SrCuSF (P4/nmm), (100) surface, 9.7 Å film
functional: DFT (PBEsol)
calculated band gap: 1.66 eV
experiment: bulk SrCuSF (P4/nmm): band gap 3.1 eV

CaTlSbCl6 (P312)
functional: hybrid DFT (HSE06)
calculated band gap: 3.98 eV

IrRh2Pt (R-3m)
functional: DFT (PBEsol)
calculated band gap: 0.00 eV

BaSrCu2Ge6 (Amm2)
functional: DFT (r2SCAN)
calculated band gap: 0.00 eV

WPtCu(100) (P4/nmm), 5.5 Å film
functional: r2SCAN+rVV10
calculated band gap: 0.00 eV

MgLa2 (P4/mmm), (110) surface, 7.9 Å film
functional: HSEsol
calculated band gap: 0.00 eV

ZrSnSe4 (Cmc21)
functional: HSE12s
calculated band gap: 1.02 eV

W2S3Se (P21/m)
functional: r2SCAN+D3(BJ)
calculated band gap: 1.07 eV

ScIrAl2, (001) slab, about 14 Å thick (on the ordered crystal's own axes), with Tl for the outermost Al
functional: hybrid DFT (HSE06)
calculated band gap: 0.00 eV

KCuS (Cmcm)
functional: hybrid DFT (HSE06)
calculated band gap: 1.65 eV

TaW3(010) (Immm), 9.0 Å film
functional: DFT (r2SCAN)
calculated band gap: 0.00 eV

In2TiO3(100) (Pnma), 17.9 Å film
functional: hybrid DFT (HSE06)
calculated band gap: 1.68 eV

sodium bifluoride (NaHF2) (Pnnm), (001) surface plane, 6.9 Å film
functional: hybrid DFT (HSE06)
calculated band gap: 8.68 eV

Rh2Pd3, (0001) slab, about 11 Å thick ({111} on the underlying cubic axes), with Cu for the outermost Rh
functional: DFT (r2SCAN)
calculated band gap: 0.00 eV

Bi4As4Se8Te3S (Pm)
functional: SCAN0
calculated band gap: 1.27 eV

scandium tantalate (ScTaO4) (P2/m), two-dimensional (2D) nanosheet, 3 layers
functional: HSE06+D3(BJ)
calculated band gap: 5.10 eV

MgBe2Zn2S5 (R3m)
functional: hybrid DFT (HSE06)
calculated band gap: 3.94 eV

KAuCdS2(010) (P2/c), 21.4 Å film
functional: hybrid DFT (HSE06)
calculated band gap: 2.98 eV

Ta3Cr (P4/mmm)
functional: MS0
calculated band gap: 0.00 eV

MgHg2Te3(100) (Imm2), 9.2 Å film
functional: hybrid DFT (HSE06)
calculated band gap: 1.84 eV

WSi (P4/nmm)
functional: DFT (PBEsol)
calculated band gap: 0.00 eV

BaIr2BAs(100) (I4mm), 11.9 Å film
functional: hybrid DFT (HSE06)
calculated band gap: 0.00 eV

Rb3NiO2(100) (P42/mnm), 9.3 Å film
functional: hybrid DFT (HSE06)
remark: doubtful
calculated band gap: 0.83 eV

MgPbSe2 (R3m)
functional: hybrid DFT (HSE06)
calculated band gap: 1.05 eV